| Compound | Symmetry | Case | experiment | Method | Remark | Result |
|---|---|---|---|---|---|---|
| CaPbSn₂O₆ | Pmm2 | - | - | PBEsol | - | energy of formation -1.89 eV/atom |
| Y2CoO4 | I4/mmm | - | - | PBE | - | density of states within about 0.2 eV of the Fermi level 0.302 states/eV per atom; spin polarisation near the Fermi level -72.76 %; largest spin moment on one atom 1.361 μB |
| Ti₅SiN₈ | F4̄3m | (001)-plane biaxial strain: +2% | - | PBE | - | mean electron mass 0.26 m_e |
| Si₂CGe | Pm | P = 3 GPa | - | PBEsol | - | volume 15.0 Å³/atom |
| B5NP4 | Cm | -3% uniaxial strain along [010] | - | GFN1-xTB (tight binding) | - | volume 10.4 Å³/atom |
| MoSeTe | P6̄m2 | (0001)-plane biaxial strain: -3% | - | rev-vdW-DF2 | - | theoretical smallest direct gap 0.825 eV |
| RuNiAl₂ | P4/mmm | (001)-plane biaxial strain: -1.6% | - | LAK | - | density of states within about 0.2 eV of the Fermi level 0.340 states/eV per atom; mean Fermi velocity 5.413 10⁵ m/s; energy relative to the unstrained cell 7.604 meV/atom; mean in-plane stress, positive in tension -5.848 GPa |
| SnSiGeO₆ | P1 | (010)-plane biaxial strain: +0.8% | - | rigid-ion Morse (force field) | - | volume 16.5 Å³/atom |
| spinel In₂CdSe₄ | - | - | - | PET-OMat-S (machine-learned potential) | - | energy of formation -0.54 eV/atom |
| Al4Se3S | P3m1 | - | - | LDA | - | mean electron mass 0.47 m_e |
| Fe | I4/mmm | +0.8% biaxial strain in the (001) plane | unstrained Fe (Im-3m): volume 11.64 Å³/atom (10 K, diffraction) | MACE-MPA-0 (machine-learned potential) | - | volume 10.4 Å³/atom |
| Au₂Cu₂In₃Sn | Pmm2 | (010)-plane biaxial strain: +2% | - | PET-OMat-S (machine-learned potential) | - | energy relative to the unstrained cell 2.795 meV/atom; mean in-plane stress, positive in tension 0.911 GPa |
| 15R-ZnS | - | -3% (0001) biaxial strain, out-of-plane dimension fixed | - | Stillinger-Weber (force field) | - | energy relative to the unstrained cell 28.61 meV/atom; mean in-plane stress, positive in tension -9.805 GPa |
| In2Ge2O7 | Fd-3m | - | - | PBEsol+D3(BJ) | - | mean electron mass 0.19 m_e |
| B2 TiAl | Pm3̄m | - | - | r²SCAN | - | volume 16.0 Å³/atom |
| MgSn₅O₆ | Pm | P = 7.5 GPa | - | PBE | - | theoretical smallest direct gap 0.837 eV |
| GaY₃N₄ | P4̄3m | - | - | AM05 | - | hole mass (harmonic mean over directions) 1.425 m_e |
| Fe₄Co₃Pt | Cmmm | +1% axial strain in the [010] direction | - | EAM (force field) | - | volume 11.5 Å³/atom |
| InSbTe₃ | - | nanosheet | - | PBE | - | theoretical band gap 0.29 eV |
| Sn₂ZrTiO₆ | P4mm | - | - | PBE | without LO-TO splitting | top optical phonon 828 cm-1 |
| KLaSn₂O₆ | Pmm2 | - | - | PBEsol | doubtful: it includes the strain energy of another functional's geometry | energy of formation -2.21 eV/atom |
| HfZrTi₂O₈ | Pmmm | (001)-plane biaxial strain: +2% | - | PBE | - | volume 12.3 Å³/atom |
| Cd4HgTe5 | Imm2 | +0.5% uniaxial strain along [100] | - | r²SCAN | - | lattice constant a 4.667 Å; lattice constant b 23.20 Å; lattice constant c 6.534 Å; density 6.047 g/cm³; mean distance to the nearest neighbour 2.841 Å; shortest distance from Cd to its first shell of neighbours 2.839 Å |
| PdNi₃ | Cmmm | -0.5% axial strain in the [001] direction | - | MEAM (force field) | - | volume 12.1 Å³/atom |